DFT results

PET-MAD-S 1.6 (machine-learned potential) gives the potassium silver gold hydride K₂AgAuH₆ (I4/mmm) a ΔEf of -0.15 eV atom⁻¹.
PET-MAD-S 1.6 (machine-learned potential) gives the nickel palladium sulfide Ni₂PdS₄ (Cmmm) (pressurized to 12 GPa) a mean atomic volume of 14.0 Å³/atom.
r2SCAN0 predicts that 4H-gallium selenide (ε_[1-100] = -2%, uniaxial) has a theoretical Eg (direct) of 2.943 eV. In the lab, GaSe (P63mc) shows a band gap of 3.5 eV (film, 1 layer, 77 K, scanning tunnelling spectroscopy).
r²SCAN predicts that In2Ga4PAs5 (Pmm2) has a mean atomic volume of 24.1 Å³/atom.
PET-OMAD-S (machine-learned potential) predicts that CuGeSiP3 (Cm) (remark: without LO-TO splitting) has a highest phonon wavenumber at q = 0 (without LO–TO splitting) of 488 cm-1.
r2SCAN+D3(BJ) predicts that the scandium silver sulfide ScAgS₂ (R-3m) has a hole conductivity effective mass (directional harmonic mean) of 0.474 mₑ.
PBEsol predicts that MAX-phase Zr₂InN (-1.5% isotropic strain within the (0001) plane) has a frequency of the lowest Γ-point optical mode (negative values denote imaginary frequencies) of 65.22 cm-1.
PBEsol predicts that the lithium cadmium iodide Li₂CdI₄ (P-42m) has a Debye temperature from elastic wave velocities of 110.7 K.